DFT results

TiCsAt3 [P63/mmc, no. 194] by r2SCAN+rVV10 → mean atomic volume 42.0 Å^3/atom
GaInTi4N2 [P-6m2, no. 187] by r2SCAN → mean atomic volume 13.6 Å^3/atom
SnTlRbCl4 [I4mm, no. 107] by r2SCAN+rVV10 → mean atomic volume 34.2 Å^3/atom
MoNbSe4 [P-6m2, no. 187] by r2SCAN+rVV10 → mean atomic volume 21.5 Å^3/atom
Na3K2I5 [C2/m, no. 12] by r2SCAN+rVV10 → mean atomic volume 37.7 Å^3/atom
Sb3Te [R-3m] by r2SCAN+rVV10 → mean atomic volume 29.9 Å^3/atom
Al4PtRu3 [R-3m, no. 166] by r2SCAN → mean atomic volume 13.4 Å^3/atom
Au6Ag6Ca [Immm, no. 71] by r2SCAN → mean atomic volume 19.1 Å^3/atom
UY2Cs2S6 [C2/m, no. 12] by r2SCAN+rVV10 → mean atomic volume 31.2 Å^3/atom
Ce3LiNa4S8 [R-3m, no. 166] by r2SCAN → mean atomic volume 23.2 Å^3/atom
MoRh6Ga [P4/mmm] by r2SCAN → mean atomic volume 13.9 Å^3/atom
SnLi2SiS4 [Cm, no. 8] by r2SCAN → mean atomic volume 21.0 Å^3/atom
Ga4NiDy [Cmcm, no. 63] by r2SCAN → mean atomic volume 16.7 Å^3/atom
TiLaAsO [P4/nmm, no. 129] by r2SCAN → mean atomic volume 19.6 Å^3/atom
RhPd3Na3O8 [C2/m, no. 12] by r2SCAN → mean atomic volume 12.1 Å^3/atom
ThRb2Se3 [C2/m, no. 12] by r2SCAN+rVV10 → mean atomic volume 34.3 Å^3/atom
AgCu5 [Cmmm, no. 65] by r2SCAN → mean atomic volume 12.4 Å^3/atom
ZrU2Li6N6 [P-31m, no. 162] by r2SCAN → mean atomic volume 11.2 Å^3/atom
BaPd2Zn [Pmmn] by r2SCAN → mean atomic volume 23.5 Å^3/atom
In4Rh5Ta [P4/mmm, no. 123] by r2SCAN → mean atomic volume 16.4 Å^3/atom
Ga4CaBa [Imm2, no. 44] by r2SCAN → mean atomic volume 23.6 Å^3/atom
NpMgNa2Se4 [P2/m, no. 10] by r2SCAN → mean atomic volume 24.6 Å^3/atom
ZrSrSi2O7 [C2, no. 5] by r2SCAN → mean atomic volume 12.9 Å^3/atom [lab value: ZrSrSi2O7 (P21/c): volume = 13.28 Å³/atom (295 K, diffraction)]
Pt2Mo [I4/mmm, no. 139] by r2SCAN → mean atomic volume 15.2 Å^3/atom [lab value: Pt2Mo (Immm): volume = 15.06 Å³/atom (diffraction)]
SrH2F4 [Fddd, no. 70] by r2SCAN → mean atomic volume 12.3 Å^3/atom
GaTi3O [Cmcm, no. 63] by r2SCAN → mean atomic volume 13.4 Å^3/atom
Ir2Cs3H9 [P63/mmc, no. 194] by r2SCAN → mean atomic volume 18.9 Å^3/atom
CuFeTi2 [Fm-3m, no. 225] by r2SCAN → mean atomic volume 13.9 Å^3/atom
CaMn2HfO6 [R3] by r2SCAN+U → mean atomic volume 11.6 Å^3/atom
Fe5VHf2B2 [P4/mbm, no. 127] by r2SCAN → mean atomic volume 11.2 Å^3/atom
Al3MnTi3Ge2 [P-62m, no. 189] by r2SCAN → mean atomic volume 15.5 Å^3/atom
MgH10As4O16 [P-1, no. 2] by r2SCAN+rVV10 → mean atomic volume 10.2 Å^3/atom